First-principles data

When cubic cesium tin chloride (#221) is calculated with LDA, the G_VRH is 12.03 GPa, the VRH Young's modulus is 32.51 GPa, the C11 is 84.81 GPa, the C12 is 12.12 GPa and the C44 is 4.45 GPa. We ran r²SCAN on Sr4Fe4O11 (#65) (-3% [001] uniaxial strain, lateral dimensions fixed) and found that its average DOS within approximately ±0.4 eV of the Fermi level is 0.196 states/eV per atom, its near-E_F spin polarization is -40.66 %, its largest local spin magnetic moment μ_spin is 3.795 Bohr magnetons, its ΔE vs. the undeformed cell is 11.25 meV atom⁻¹ and its longitudinal stress in uniaxial tension (+) or compression (−) is -9.804 GPa. In the lab, unstrained Sr4Fe4O11 (Cmmm) shows an ordered moment of 3.55 μB (for Fe, the largest, as the other Fe site stays paramagnetic). When PdAu2In3 (#65) (-3% (100) biaxial strain) is calculated with r²SCAN, the volume per atom is 21.1 A^3/atom. We ran PBE on Mn3Co3AsSbP (#174) (at p = 2.5 GPa) and found that its lattice parameter a is 6.134 Å, its c-axis lattice parameter is 3.584 Å, its density is 8.094 g/cc, its mean nearest-neighbor separation is 2.330 Å, its shortest bond length from Mn to its first coordination sphere is 2.441 Å and its maximum distance from Mn to its first-shell neighbors is 3.078 Å. We ran PBE0@PBE on a 2D sheet of BiSbTe3 (both in-plane lattice constants changed by +1%) and found that its calculated energy band gap is 1.66 eV. We ran PBEsol on KGeAsF2 (#187) (at p = 1.5 GPa) and found that its volume per atom is 19.7 A^3/atom. We ran revPBE on a sheet of ZrSnS4 and found that its ΔH_f is -0.93 eV/atom. We ran HSE03 on SrSn3O4 (Cm) and found that its calculated E_g (direct) is 1.222 eV.